DFT results

crystal	symmetry	system	theory	computed smallest valence-to-conduction band gap at the same k-point [eV]	measured
BrCuINa (11-20) surface	P3m1	4.3 Å thick film	GGA-PBEsol	2.355	-
Pd2S3	Pmmn	2D slab, 2 monolayers	r2SCAN+D3(BJ)	0.714	-
ordered PbSe0.4Te0.6	Immm	-	r2SCAN-L	0.827	-
AgAlSe2 (11-20) surface	P3m1	5.6 Å thick film	HSEsol	2.471	bulk AgAlSe2 (I-42d): band gap 2.7 eV (powder, diffuse reflectance)